Volume: theory against experiment

RbSm2Ag3Se5 (Cmcm): calculated: r2SCAN+rVV10 25.98 Å³/atom | measured: 26.06 Å³/atom (diffraction)
CaCu5-type LaNi5 (P6/mmm): calculated: HSE06 14.7 Å³/atom; r²SCAN 13.98 Å³/atom; PBEsol 13.67 Å³/atom | measured: 14.46 Å³/atom (diffraction); 14.42 Å³/atom (diffraction)
Cs2ZnGe3Te8 (P212121): calculated: r²SCAN 38.25 Å³/atom; PBE0 39.39 Å³/atom; HSE06 39.54 Å³/atom | measured: 35.86 Å³/atom (293 K, diffraction)
TaNiB2 (Pnma): calculated: a learned potential, on a structure that the potential relaxed and DFT didn't, by a learned potential, on a structure that it relaxed and DFT didn't 9.46 Å³/atom | measured: 9.58 Å³/atom (diffraction)
BeSO4 (I-4): calculated: PBE0 12.02 Å³/atom; PBE 12.34 Å³/atom; PBEsol 11.86 Å³/atom | measured: 11.59 Å³/atom (diffraction)
KAgNpS3 (Cmcm): calculated: r²SCAN 25.16 Å³/atom | measured: 24.65 Å³/atom (296 K, diffraction)
Y4TiSi2O9F6 (Cmcm): calculated: r2SCAN+rVV10 12.52 Å³/atom; r²SCAN 12.62 Å³/atom | measured: 12.71 Å³/atom (diffraction)
C12H16O4 (P-1): calculated: r2SCAN+rVV10 8.38 Å³/atom | measured: 9.15 Å³/atom (301 K, diffraction)
C2H6CdCl2N10 (P21/c): calculated: r2SCAN+rVV10 11.31 Å³/atom | measured: 11.79 Å³/atom (296 K, diffraction)
Ce3FeInS7 (P63): calculated: r²SCAN 23.11 Å³/atom | measured: 22.76 Å³/atom (173 K, diffraction)
C10H8N2S (P-1): calculated: HSE06+D3(BJ) 10.2 Å³/atom; r2SCAN+D3(BJ) 10.04 Å³/atom; LDA 9.118 Å³/atom | measured: 10.49 Å³/atom (120 K, diffraction)
tetragonal TlInTe2 (I4/mcm): calculated: HSE06 34.01 Å³/atom; PBE 34.69 Å³/atom; LDA 30.33 Å³/atom | measured: 32.28 Å³/atom (diffraction); 32.38 Å³/atom (diffraction)